Task: estimate the hybrid DFT (HSE06) result for I-gold(I) bromide.
Answer: calculated VBM–CBM gap 2.57 eV

Task: estimate the DFT (PBE) result for Ni₃AuIn₂ (I4mm).
Answer: calculated VBM–CBM gap 0.00 eV

Q: What does DFT (LDA) give for NiPO3 (C2/m) (remark: not the ground state; doubtful: the gap is so narrow that the bands may be crossed or inverted)?
A: The calculated VBM–CBM gap is 0.11 eV.

Task: estimate the PW91 result for inverse perovskite Ca₃PbO.
Answer: calculated VBM–CBM gap 0.00 eV

Task: estimate the hybrid DFT (HSE06) result for perovskite strontium ferrate(IV).
Answer: calculated VBM–CBM gap 0.00 eV
In the lab, SrFeO3 (Pm-3m) shows a band gap of 0.0 eV (film, ellipsometry).

Task: estimate the DFT (r2SCAN) result for the pyrite-type platinum diantimonide (111) surface (11.2 Å thick film).
Answer: calculated VBM–CBM gap 0.00 eV
When bulk PtSb2 (Pa-3) is measured, the band gap is 0.07 eV (295 K).

Task: estimate the DFT (LDA) result for zinc tungstate (P2/c).
Answer: calculated VBM–CBM gap 2.74 eV

Q: What does DFT (LDA) give for the (11-20) surface of Al2GaP2As (P3m1) (5.9 Å film)?
A: The calculated VBM–CBM gap is 0.38 eV.

Task: estimate the HSE06@PBE result for the Zn₂SeTe (100) surface (Pmn2₁) (8.3 Å thick film).
Answer: calculated VBM–CBM gap 3.00 eV
Experimentally, bulk ZnSe0.5Te0.5 (alloy, F-43m) has a band gap of 2.3 eV.

Q: What does hybrid DFT (HSE06) give for the (001) surface of In2WO6 (P42/mnm) (9.6 Å film)?
A: The calculated VBM–CBM gap is 2.83 eV.

Task: estimate the DFT (PBE) result for the cubic calcium fluoride (111) surface (15.9 Å thick film).
Answer: calculated VBM–CBM gap 6.65 eV
In the lab, bulk CaF2 (Fm-3m) shows a band gap of 11.8 eV (indirect).

Task: estimate the HSE06@PBE result for zinc-blende SiGe.
Answer: calculated VBM–CBM gap 1.14 eV
As measured, Si0.5Ge0.5 (alloy, amorphous) has an optical gap of 1.45 eV (film, hydrogenated a-Si,Ge:H, about 50 at.% Ge, glow discharge, Tauc plot).

Q: What does DFT (PBE) give for the IrAuIn₄ (11-20) surface (R-3m) (4.6 Å thick film)?
A: The calculated VBM–CBM gap is 0.00 eV.

Q: What does DFT (LDA) give for cobalt monoboride (Pnma)?
A: The calculated VBM–CBM gap is 0.00 eV.
Experiment gives CoB (Pnma) a band gap of 0 eV (a metal, no gap).

Task: estimate the DFT (PBE) result for In₄AlGaAs₆ (Cm).
Answer: calculated VBM–CBM gap 0.16 eV

Task: estimate the HSE03 result for the (11-20) surface of BeZn3S3Se (P3m1) (5.6 Å film).
Answer: calculated VBM–CBM gap 3.46 eV

Task: estimate the HSE06@PBE result for the (11-20) surface of CaCN2 (R-3m) (3.7 Å film).
Answer: calculated VBM–CBM gap 4.59 eV

Task: estimate the DFT (PBE) result for Y2ZrSiO7 (Cm).
Answer: calculated VBM–CBM gap 4.85 eV

Q: What does DFT (PBEsol) give for Hf₂MoWO₁₀ (Cm) (remark: doubtful)?
A: The calculated VBM–CBM gap is 0.61 eV.

Task: estimate the r2SCAN+D3(BJ) result for In3GaSe4 (Pm).
Answer: calculated VBM–CBM gap 0.71 eV

Task: estimate the r2SCAN+rVV10 result for Na4SeS5 (Cm).
Answer: calculated VBM–CBM gap 1.32 eV

Task: estimate the HSE06@PBE result for the (111) surface plane of vacancy-ordered double perovskite potassium hexabromoplatinate(IV) (Fm-3m) (12.2 Å thick film).
Answer: calculated VBM–CBM gap 2.37 eV

Task: estimate the PBE0@PBE result for InGaSSe (Cm).
Answer: calculated VBM–CBM gap 2.09 eV

Q: What does DFT (LDA) give for an atomically thin sheet of TiSeTe (P3m1) (number of layers: 2)?
A: The calculated VBM–CBM gap is 0.00 eV.

Task: estimate the HSE06@PBE result for the (11-20) surface of Zn2SSe (R3m) (7.8 Å film).
Answer: calculated VBM–CBM gap 3.26 eV

Task: estimate the r2SCAN+rVV10 result for scheelite-type yttrium orthovanadate.
Answer: calculated VBM–CBM gap 3.08 eV
In experiments on YVO4 (zircon, I41/amd), the band gap is 3.8 eV (single crystal, optical absorption and reflectance).

Q: What does DFT (PBEsol) give for a (010) film of Ga2Se3 (about 12 Å thick, with Te for the outermost Se)?
A: The calculated VBM–CBM gap is 1.11 eV.

Q: What does r2SCAN0 give for the (11-20) surface of Pb4S2SeTe (R3m) (6.6 Å film)?
A: The calculated VBM–CBM gap is 1.87 eV.

Task: estimate the DFT (PBEsol) result for the cubic rubidium borohydride (001) surface (F-43m) (17.4 Å thick film).
Answer: calculated VBM–CBM gap 5.66 eV

Task: estimate the PBE+D3 result for an atomically thin sheet of SrFI (P4/nmm) (1-layer-thick film).
Answer: calculated VBM–CBM gap 4.60 eV

Task: estimate the HSE06@PBE result for a sheet of In2SbI (P63mc) (1 layer).
Answer: calculated VBM–CBM gap 1.29 eV

Q: What does HSE06@PBE give for an atomically thin sheet of WSeTe (P-3m1) (number of layers: 2)?
A: The calculated VBM–CBM gap is 1.36 eV.